cubic La1 Zr1 (Pm-3m); r2SCAN+SOC (remark: doubtful); density of states within about 0.2 eV of the Fermi level: 1.466 states/eV per atom; mean Fermi velocity: 2.931 10⁵ m/s
Ti4GaSn (P-6m2); vdW-DF3-opt1; density of states within about 0.2 eV of the Fermi level: 1.021 states/eV per atom
monoclinic Ga1 Ni2 Pd8 (C2/m), AFM, alternating (110) planes; GGA-PBEsol; volume: 13.8 Å³/atom
C11H24Cl6Ga2Te2 (P-1), at 1 GPa; optB86b-vdW; calculated smallest direct gap: 3.867 eV
orthorhombic As4 Ga1 In4 P1 (Imm2); r²SCAN; transverse speed of sound in a polycrystal: 2.471 km/s; elastic Debye temperature: 274.0 K
cubic Al1 Mn1 Nb1 Rh1 (F-43m); r2SCAN+rVV10 (remark: doubtful: the gap is so narrow that the bands may be crossed or inverted); calculated smallest direct gap: 0.333 eV
Pb4SnSe5 (R-3m); GGA-PBEsol; volume: 28.0 Å³/atom
hexagonal Bi2 Ca1 Ga2 (P6₃/mmc); r²SCAN; elastic constant C33: 68.81 GPa; elastic constant C44: 25.40 GPa; Poisson's ratio (Hill average): 0.243; longitudinal speed of sound in a polycrystal: 3.389 km/s; transverse speed of sound in a polycrystal: 1.974 km/s; elastic Debye temperature: 209.8 K
triclinic C₅H₃BrN₂O₂ (P1), pressure: 4 GPa; rVV10; calculated band gap: 1.59 eV
CaAgAs2 (P4/nmm); HSE (remark: doubtful: it relaxed to a cell whose proportions differ from the given one's by over 8%); calculated band gap: 0.00 eV
tetragonal Co4 Fe1 Mn3 (P4/mmm); PET-OMat-S (machine-learned potential); shear modulus (Hill average): 92.76 GPa; Young's modulus (Hill average): 233.8 GPa; elastic constant C11: 252.4 GPa; elastic constant C12: 119.5 GPa; elastic constant C13: 117.4 GPa; elastic constant C33: 249.1 GPa
triclinic C₁₀H₁₀AuN₂S₈ (P-1); r²SCAN; calculated band gap: 0.29 eV
α-NbO2 (I41/a), +0.5% biaxial strain in the (001) plane; DSH; calculated smallest direct gap: 1.696 eV
orthorhombic Al3 As2 N1 (Imm2); MACE-MPA-0 (machine-learned potential) (remark: doubtful: it relaxed to a cell whose proportions differ from the given one's by over 8%); volume: 18.1 Å³/atom
trigonal Co4 Fe3 Mn3 (P3m1), in the Fe₃Co₄Pd₃ lattice; HSEsol; density of states within about 0.2 eV of the Fermi level: 0.306 states/eV per atom; spin polarisation near the Fermi level: -22.31 %; largest spin moment on one atom: 3.952 μB
C2H6Cd (P21/c); optB86b-vdW (remark: doubtful); hole mass (harmonic mean over directions): 1.722 m_e
orthorhombic Ag1 C4 N3 (Ima2), pressure: 4 GPa; r2SCAN+D3(BJ); volume: 13.2 Å³/atom
monoclinic As1 B8 N2 P3 Sb2 (C2); evGW0@PBEsol; calculated band gap: 1.84 eV
orthorhombic Ti1 V2 W1 (Immm), (100) plane strained biaxially by -3%; r²SCAN; volume: 14.4 Å³/atom
tetragonal Ga8 Ru1 U2 (P4/mmm), +1.6% axial strain in the [001] direction; GGA-PBEsol (remark: not the ground state); volume: 17.9 Å³/atom; vs measured: unstrained Ga8 Ru1 U2 (P4/mmm): volume 18.53 Å³/atom (diffraction)
tetragonal Co6 Ge1 V1 (P4/mmm), biaxially strained by -1.5% in the (001) plane, cell otherwise fixed; PET-OMat-S (machine-learned potential); energy relative to the unstrained cell: 5.917 meV/atom; mean in-plane stress, positive in tension: -5.879 GPa
LaYO3 (P-6m2), -0.8% biaxial strain in the (0001) plane; MACE-MPA-0+D3(BJ) (machine-learned potential); volume: 20.4 Å³/atom
C3I3N3 (R-3c); DFT-LDA; mean electron effective mass: 0.81 m_e
monoclinic S3 Se1 Sn2 (C2/m); PET-OMat-S+D3(BJ) (machine-learned potential); energy relative to the P-1 order: -1.082 meV/atom
orthorhombic As4 B1 Ga4 P1 (Imm2); r²SCAN; hole mass (harmonic mean over directions): 0.160 m_e
tetragonal Co1 In1 Re1 (I4mm); MACE-MPA-0 (machine-learned potential); formation energy: 0.25 eV/atom
orthorhombic Ca1 Se4 Sr1 (Imma); r²SCAN (remark: doubtful: it includes the strain energy of another functional's geometry); energy relative to the C2/m order: -1.701 meV/atom
tetragonal O6 Sc1 Sr2 Ta1 (P4/mmm); SevenNet-0 (machine-learned potential); volume: 13.7 Å³/atom
hexagonal La₂O₂S; DFT-LDA; lowest optical phonon at the zone centre (negative if imaginary): 110.3 cm⁻¹
trigonal Hf1 S4 Se6 Sn4 (P3m1), biaxially strained by +2% in the (0001) plane, cell otherwise fixed; GW (G0W0 from PBE); onset of strong absorption (10 per μm): 2.346 eV; reflectance at 589 nm: 29.75 %; refractive index at 589 nm: 3.381; extinction coefficient at 589 nm: 0.237; refractive index at 193 nm: 2.434; extinction coefficient at 193 nm: 2.296
In6O (R-3m); r²SCAN; volume: 30.6 Å³/atom
tetragonal Fe1 Pt1 Ti2 (P4/mmm); SevenNet-l3i5 (machine-learned potential) (remark: doubtful: it relaxed to a cell whose proportions differ from the given one's by over 8%); bulk modulus: 162 GPa